Compound; Space group; Case; experimental value; Theory; Remark; Result
NbFeBa₂O₆; P4/mmm; -; -; PBEsol; not the ground state; "a-axis lattice constant 3.986 Å; lattice parameter c 8.204 Å; mass per unit volume 6.619 g/cm³; mean nearest-neighbour distance 2.132 Å; distance from niobium to the closest atom in its first coordination shell 1.961 Å; maximum first-shell bond length around niobium 1.993 Å"
GeSi₁₁; P3m1; -; -; PBEsol; -; "a-axis lattice constant 3.855 Å; lattice parameter c 18.88 Å; mass per unit volume 2.608 g/cm³; mean nearest-neighbour distance 2.354 Å"
Mo₃NbN₄; C2/m; +1% (010) biaxial strain; -; PBE; -; "a-axis lattice constant 12.62 Å; cell parameter along the b axis 2.856 Å; lattice parameter c 10.08 Å; mass per unit volume 8.718 g/cm³; mean nearest-neighbour distance 2.186 Å; distance from molybdenum to the closest atom in its first coordination shell 2.177 Å"
BiIn₂Ni₆Sb; Pmm2; -; -; r2SCAN; -; "a-axis lattice constant 4.197 Å; cell parameter along the b axis 5.162 Å; lattice parameter c 7.300 Å; mass per unit volume 9.579 g/cm³; mean nearest-neighbour distance 2.502 Å; distance from antimony to the closest atom in its first coordination shell 2.380 Å"
AlSc₂N₃; Immm; -; -; r2SCAN; -; "a-axis lattice constant 3.071 Å; cell parameter along the b axis 4.446 Å; lattice parameter c 9.208 Å; mass per unit volume 4.198 g/cm³; mean nearest-neighbour distance 2.131 Å; distance from nitrogen to the closest atom in its first coordination shell 2.094 Å"
chalcopyrite ZnGeAs₂; -; -; a = 5.672, c = 11.153 Å (chalcopyrite, 298 K), density = 5.32 g/cm³ (chalcopyrite); PBE; -; "a-axis lattice constant 5.755 Å; lattice parameter c 11.37 Å; mass per unit volume 5.078 g/cm³; mean nearest-neighbour distance 2.482 Å; distance from arsenic to the closest atom in its first coordination shell 2.481 Å; maximum first-shell bond length around arsenic 2.482 Å"
ordered In₀.₅Ga₀.₅; Aem2; ε_[001] = +2.4%, uniaxial; -; r2SCAN; -; "a-axis lattice constant 9.623 Å; cell parameter along the b axis 4.903 Å; lattice parameter c 8.236 Å; mass per unit volume 6.309 g/cm³; mean nearest-neighbour distance 2.704 Å; distance from indium to the closest atom in its first coordination shell 2.826 Å"
ordered Ga₀.₁₂₅Al₀.₈₇₅P; R3m; -; -; PBEsol; -; "a-axis lattice constant 3.866 Å; lattice parameter c 75.74 Å; mass per unit volume 2.572 g/cm³; mean nearest-neighbour distance 2.366 Å"
BiSnCuAu; P2/m; -; -; PBE; -; "a-axis lattice constant 5.352 Å; cell parameter along the b axis 4.447 Å; lattice parameter c 7.700 Å; mass per unit volume 10.66 g/cm³; mean nearest-neighbour distance 2.757 Å; lattice angle β of the conventional cell 90.09 °"
Ag₃Sb; Pm-3m; under 5 GPa; Ag3Sb (dyscrasite) at ambient pressure: density = 9.75 g/cm³ (calculated from measured cell, X-ray cell); PBEsol; -; "a-axis lattice constant 4.144 Å; mass per unit volume 10.40 g/cm³; mean nearest-neighbour distance 2.930 Å; distance from antimony to the closest atom in its first coordination shell 2.930 Å; maximum first-shell bond length around antimony 2.930 Å; ΔV/V0 -4.282 %"
WPI; P-6m2; -; -; rev-vdW-DF2; -; "a-axis lattice constant 3.375 Å; lattice parameter c 12.38 Å; mass per unit volume 9.289 g/cm³; mean nearest-neighbour distance 2.631 Å"
AlInO₃; R3m; ε_[0001] = +1.6%, uniaxial; -; PBE; -; "a-axis lattice constant 3.262 Å; lattice parameter c 18.44 Å; mass per unit volume 5.563 g/cm³; mean nearest-neighbour distance 1.965 Å; distance from aluminum to the closest atom in its first coordination shell 1.883 Å; maximum first-shell bond length around aluminum 1.936 Å"
Sn₄Fe₄MgBa₂; Cmcm; -; -; PBE; -; "a-axis lattice constant 11.66 Å; cell parameter along the b axis 7.438 Å; lattice parameter c 12.29 Å"
ordered Zr₀.₅Ti₀.₅Si₂; F222; ε_[001] = +3%, uniaxial; -; PBEsol; -; "a-axis lattice constant 4.889 Å; cell parameter along the b axis 8.402 Å; lattice parameter c 8.988 Å; mass per unit volume 4.524 g/cm³; mean nearest-neighbour distance 2.637 Å; distance from titanium to the closest atom in its first coordination shell 2.667 Å"
V2O2Se; I41md; at 4.5 GPa; -; r2SCAN; -; "a-axis lattice constant 5.625 Å; lattice parameter c 9.120 Å; mass per unit volume 4.899 g/cm³; mean nearest-neighbour distance 1.969 Å"
Pt₂FeMg₃; Fd-3m; -; -; PBE; -; a-axis lattice constant 11.84 Å
Nb6AsP5; Cm; -1% uniaxial strain along [001]; -; PBE; -; "a-axis lattice constant 11.99 Å; cell parameter along the b axis 3.383 Å; lattice parameter c 9.975 Å; mass per unit volume 6.726 g/cm³; mean nearest-neighbour distance 2.538 Å; distance from arsenic to the closest atom in its first coordination shell 2.605 Å"
Ni₉Fe₂Mn; P4/mmm; -0.8% (001) biaxial strain; -; PBEsol; -; "a-axis lattice constant 3.468 Å; lattice parameter c 10.58 Å; mass per unit volume 9.072 g/cm³; mean nearest-neighbour distance 2.451 Å; distance from manganese to the closest atom in its first coordination shell 2.452 Å; maximum first-shell bond length around manganese 2.495 Å"
CaV2SiO6; C2; -; -; PBE+U; -; "a-axis lattice constant 10.36 Å; cell parameter along the b axis 8.876 Å; lattice parameter c 5.540 Å; lattice angle β of the conventional cell 107.9 °"
RuCo5; P-3m1; -3.6% biaxial strain in the (0001) plane; -; PBE; -; "a-axis lattice constant 2.475 Å; lattice parameter c 24.74 Å; mass per unit volume 10.02 g/cm³; mean nearest-neighbour distance 2.469 Å; distance from ruthenium to the closest atom in its first coordination shell 2.475 Å; maximum first-shell bond length around ruthenium 2.689 Å"
ordered In₀.₅Ga₀.₅S₀.₅Se₀.₅; R3m; -; -; r2SCAN+D3(BJ); -; "a-axis lattice constant 3.805 Å; lattice parameter c 24.30 Å; mass per unit volume 4.833 g/cm³; mean nearest-neighbour distance 2.490 Å; distance from gallium to the closest atom in its first coordination shell 2.472 Å; maximum first-shell bond length around gallium 2.614 Å"
TaLaO₄; Cmc2₁; -1.5% (001) biaxial strain; TaLaO4 (Cmc21): a = 3.946, b = 14.706, c = 5.664 Å (diffraction, on the paper's own axes); PBE; -; "a-axis lattice constant 3.912 Å; cell parameter along the b axis 14.77 Å; lattice parameter c 5.749 Å; mass per unit volume 7.675 g/cm³; mean nearest-neighbour distance 2.030 Å; distance from oxygen to the closest atom in its first coordination shell 1.910 Å"
ReMoWS₆; -; nanosheet; -; r2SCAN; -; "a-axis lattice constant 3.175 Å; cell parameter along the b axis 16.79 Å; mean nearest-neighbour distance 2.386 Å; height difference Δz between the highest and lowest atoms 3.129 Å; distance from tungsten to the closest atom in its first coordination shell 2.400 Å; maximum first-shell bond length around tungsten 2.415 Å"
TaSiC₂; P6₃mc; +2.25% (0001) biaxial strain; -; PBEsol; -; "a-axis lattice constant 3.262 Å; lattice parameter c 10.91 Å; mass per unit volume 7.698 g/cm³; mean nearest-neighbour distance 1.972 Å; distance from tantalum to the closest atom in its first coordination shell 2.057 Å; maximum first-shell bond length around tantalum 2.139 Å"